DFT results

crystal & symmetry & case & functional & remark & atomic volume [A^3/atom] & observed \\
\hline
Mg₆HfO₈ & Fm-3m, no. 225 & - & HISS & - & 10.4 & - \\
Fe₃RuSi₄ & Im-3m, no. 229 & - & DFT-LDA & - & 10.6 & - \\
InGaSc₂N₄ & R3m, no. 160 & - & r2SCAN+rVV10+SOC & - & 13.9 & - \\
lithium niobite (LiNbO₂) & R3m, no. 160 & - & DFT (r2SCAN) & - & 9.6 & LiNbO2 (P63/mmc): volume = 9.66 Å³/atom (diffraction) \\
β-GaS & P63/mmc & - & rVV10 & - & 22.3 & volume = 21.57 Å³/atom (diffraction) \\
InAl2PAs2 & Imm2 & at 0.5 GPa & DFT (r2SCAN) & - & 23.5 & - \\
Cr3Si-type Nb₃Rh & - & +0.75% (001) biaxial strain & r2SCAN+SOC & - & 17.2 & unstrained Nb3Rh (Pm-3n): volume = 16.73 Å³/atom (diffraction) \\
ordered Al₀.₅Ga₁.₅Te₃ & P1, no. 1 & - & B3LYP & - & 35.0 & - \\
Cu3UO4 & I4/mmm & - & MACE-MPA-0 (machine-learned potential) & doubtful: it relaxed to a cell whose proportions differ from the given one's by over 8% & 11.9 & - \\
Al₃BP₃As & Pmm2, no. 25 & +0.75% (001) biaxial strain & GFN1-xTB (tight binding) & - & 19.0 & - \\
ordered Sr₀.₅Ca₀.₅O & I4₁/amd, no. 141 & +3% [110] uniaxial strain & MACE-MPA-0 (machine-learned potential) & - & 16.1 & - \\
In6As5N & P31m & -1% biaxial strain in the (10-10) plane & DFT (r2SCAN) & - & 25.5 & - \\
YFBr2 & Immm & - & SCAN+rVV10 & - & 28.1 & - \\
full-Heusler Co₂FeSi & - & -3.6% [001] uniaxial strain & MACE-MPA-0 (machine-learned potential) & - & 11.0 & - \\
SrLa2Zn3 & P4/mmm & - & PET-MAD-S 1.6 (machine-learned potential) & - & 27.3 & - \\
YAg₃P & P4mm, no. 99 & - & DFT (r2SCAN) & - & 19.7 & - \\
ordered AlAs₀.₇₅Sb₀.₂₅ & P-4m2, no. 115 & - & MS-B86bl & - & 25.0 & - \\
germanium disulfide (GeS₂) & P3₁21, no. 152 & -1.5% (0001) biaxial strain & optB88-vdW & - & 22.8 & unstrained GeS2 (I-42d): volume = 22.88 Å³/atom (diffraction) \\
ordered Mo₀.₇₅W₀.₂₅O₃ & Cm, no. 8 & under 2 GPa & DFT (r2SCAN) & - & 13.9 & - \\
CaPb₂SnTe₄ & P4/mmm, no. 123 & - & DFT-LDA & - & 31.5 & - \\
ZnHg3S4 & Amm2 & - & N12 & - & 24.0 & - \\
ordered Ge₀.₅Si₃.₅C & R3m, no. 160 & under 2 GPa & hybrid DFT (HSE06) & - & 16.0 & - \\
BeHF & I212121 & -2% biaxial strain in the (100) plane & PET-MAD-S 1.6 (machine-learned potential) & - & 10.1 & - \\
SnGeO4 & I-4m2 & +1% biaxial strain in the (001) plane & DFT (PBEsol) & - & 12.3 & - \\